Calculated properties

1. MnFe$_{2}$Ni$_{2}$ (R$\bar{3}$m, #166), (0001) face, 12.0 Å slab: r2SCAN+rVV10 work function 4.60 eV
2. Pt$_{3}$Ni$_{7}$ (Pmm2, #25), (110) face, 4.2 Å slab: PBEsol work function 5.37 eV
3. Ag5CuAl4 (Pm), neutral Ag vacancy (site 5 of 5), 40-atom cell: PBEsol density of states within about 0.4 eV of the Fermi level 0.257 states/eV per atom
4. Na$_{2}$ZnO$_{2}$ (P2$_{1}$/c, #14), Cd-on-Na substitution (Cd$_{Na}$) (site 1 of 2), 1 of 16 replaced: r2SCAN+D4 calculated widest gap near the Fermi level 1.566 eV, calculated gap between filled and empty levels 0.000 eV
5. Sc3Ga2N5 (Immm), (010) surface, 6.7 Å film: HISS ionization potential 4.85 eV
6. BaYF5 (P4/mmm): r²SCAN calculated widest gap near the Fermi level 7.386 eV, calculated gap between filled and empty levels 7.386 eV
7. KIrS$_{2}$ (R3m, #160), (11$\bar{2}$0) face, 12.9 Å slab: HSE06 ionization potential 3.88 eV
8. Ca$_{3}$Ni$_{7}$Ge$_{2}$ (R$\bar{3}$m, #166): PBEsol density of states within about 0.4 eV of the Fermi level 0.609 states/eV per atom, shear modulus (Hill average) 55.00 GPa, Young's modulus (Hill average) 141.2 GPa, elastic constant C11 174.3 GPa, elastic constant C12 64.49 GPa, elastic constant C13 73.38 GPa
9. Ca$_{2}$ZnO$_{3}$ (Immm, #71), (001) face, 14.5 Å slab: LDA+U electron affinity 1.64 eV
10. Ca$_{2}$Sc$_{2}$AlSe$_{6}$ (C2/m, #12): LDA density of states within about 0.4 eV of the Fermi level 0.330 states/eV per atom, energy of mixing from Ca2Sc3Se6 and Ca2Al3Se6 in the C2/m structure 10.27 meV/atom
11. AuCu2Zn (I4/mmm), (100) surface, 3.8 Å film: HSE06 (remark: doubtful: it includes the strain energy of another functional's geometry) surface energy 1.23 J/m2
12. Ti$_{3}$Zn$_{2}$N (P4$_{1}$32, #213), (001) face, 6.8 Å slab: HISS density of states within about 0.2 eV of the Fermi level 0.514 states/eV per atom
13. Sc$_{2}$AuGa$_{3}$ (P3m1, #156), neutral Sc on the Au site (Sc$_{Au}$), supercell size: 36 atoms: r2SCAN+SOC density of states within about 0.4 eV of the Fermi level 0.370 states/eV per atom
14. ThBrCl (P2$_{1}$/m, #11), 2D form, 1L nanosheet: rVV10 formation energy -1.79 eV/atom
15. rock-salt PbTe (Fm-3m), V substituting for Pb, 1 in 16: r²SCAN substitution energy 0.58 eV
16. MgY$_{2}$Se$_{3}$ (I4/mmm, #139), (001) face, 8.6 Å slab: HSE12s calculated band gap 0.00 eV
17. CsLuTe$_{2}$ (R$\bar{3}$m, #166), neutral interstitial Te (Te$_{i}$), 28 atoms per supercell, pure elements as reference: PBEsol formation energy 1.60 eV
18. V$_{4}$Mo (R$\bar{3}$m, #166), (0001) face, 8.7 Å slab: LDA density of states within about 0.2 eV of the Fermi level 1.490 states/eV per atom
19. Sr$_{2}$SbSnP (P$\bar{1}$, #2), As-on-Sb substitution (As$_{Sb}$), 1 of 6 replaced: r2SCAN+rVV10 calculated widest gap near the Fermi level 0.623 eV, calculated gap between filled and empty levels 0.623 eV
20. Ga$_{2}$AlN$_{3}$ (P$\bar{4}$m2, #115), C-on-N substitution (C$_{N}$) (site 1 of 3), 1 of 24 replaced: HSE06 (remark: doubtful) calculated widest gap near the Fermi level 2.307 eV, net spin moment of the cell 1 μB, largest spin moment on one atom 0.310 μB [measured: Ga2AlN3 (alloy, P63mc): band gap = 4.09 eV (film, photoluminescence peak)]
21. ordered In$_{0.125}$Ga$_{0.875}$P$_{0.75}$As$_{0.25}$ (Cm, #8), Al-on-Ga substitution (Al$_{Ga}$) (site 4 of 7), 14.3% Al doping: B3LYP calculated widest gap near the Fermi level 2.002 eV, calculated gap between filled and empty levels 2.002 eV
22. Cs$_{2}$KIrH$_{6}$ (Fm$\bar{3}$m, #225), (110) face, 9.3 Å slab: PBEsol electron affinity 1.69 eV
23. HfPd5Cu2 (C2/m), neutral Pd-on-Cu antisite, 32-atom cell: HSE06 density of states within about 0.4 eV of the Fermi level 0.138 states/eV per atom
24. CuAgIn$_{4}$As$_{2}$Te$_{4}$ (C222, #21): PBEsol (remark: doubtful: it relaxed to a cell whose proportions differ from the given one's by over 8%) volume 30.2 Å³/atom
25. ordered In$_{0.5}$Ga$_{0.5}$S$_{0.5}$Se$_{0.5}$ (Cm, #8), 2D form, layer count 3: r2SCAN+D3(BJ) (remark: doubtful) ionization potential 5.71 eV
26. NaAuO$_{2}$ (Cmcm, #63), (100) face, 7.2 Å slab: HISS calculated band gap 3.55 eV
27. ordered Hf$_{0.5}$Ti$_{0.5}$Pd$_{2}$ (Cmmm, #65): MACE-MPA-0 (machine-learned potential) bulk modulus 146 GPa
28. CaIrPtSi$_{2}$ (P4/nmm, #129), (100) face, 6.1 Å slab: HSE06 (remark: doubtful: it includes the strain energy of another functional's geometry) surface energy 1.60 J/m2
29. In$_{8}$Bi$_{3}$P$_{5}$ (C2, #5): r²SCAN mean distance from Bi to its 4 nearest neighbours 2.846 Å, mean distance from P to its 4 nearest neighbours 2.618 Å
30. Rh3Pt5 (I4/mmm): WC (remark: doubtful: it includes the strain energy of another functional's geometry) formation energy -0.01 eV/atom
31. ordered AgCNTe$_{0.25}$S$_{0.75}$ (Pm, #6): PBEsol formation energy 0.31 eV/atom
32. La2CrGa6 (Fm-3m): r²SCAN (remark: not the ground state) density of states within about 0.4 eV of the Fermi level 0.368 states/eV per atom, spin polarisation near the Fermi level 3.72 %, largest spin moment on one atom 2.970 μB